Simulation summary

In1 N2 Sc1 (space group P$\bar{4}$m2), +1% isotropic strain within the (001) plane
functional: PBE
atomic volume: 15.4 Å3/atom

sodium zinc antimonide (space group P4/nmm), P = 1 GPa
functional: PBE+SOC
density of states within about 0.2 eV of the Fermi energy: 0.091 states/eV per atom

half-Heusler ScAuSn (space group F-43m), at 1 GPa
functional: optB88-vdW
atomic volume: 22.8 Å3/atom
measured: ScAuSn (F-43m) at ambient pressure: volume = 22.04 Å³/atom (diffraction)

AlBNP (space group R3m), +1.5% shear strain between [1-100] and [0001]
functional: PBE+D3(BJ)
average nearest-neighbor distance: 1.763 Å
shortest N–neighbor distance in the first coordination shell: 1.591 Å
longest N–neighbour distance in the first coordination sphere: 1.591 Å

In2 N1 P1 (space group P$\bar{4}$m2)
functional: PBEsol
modulus of rigidity (Hill average): 35.23 GPa
polycrystalline Young's modulus (Hill): 93.62 GPa
frequency of the highest optical mode at Γ in the computed cell: 453.5 cm^-1
alloy formation enthalpy from the F$\bar{4}$3m parent compounds InP and InN: 144.8 meV atom⁻¹
isotropic Poisson ratio (VRH): 0.329
polycrystalline longitudinal sound velocity: 4.925 km/s

α-quartz SiO2 (space group P3121), +1.5% biaxial strain in the (0001) plane
functional: PET-MAD-S 1.6 (machine-learned potential)
strain energy E$_s$: 1.572 meV atom⁻¹
direction-averaged in-plane stress σ$_{ip}$ (positive for tension): 1.315 GPa

NaP3 (space group R-3m)
functional: r²SCAN
remark: doubtful: it relaxed to a cell whose proportions differ from the given one's by over 8%; without LO-TO splitting
highest optical phonon frequency at Γ: 808 cm^-1

Li2O (space group Fm-3m), -2% biaxial strain in the (001) plane
functional: GLLB-SC
calculated VBM–CBM gap: 9.25 eV
measured: unstrained Li2O (Fm-3m): band gap = 8.0 eV (single crystal)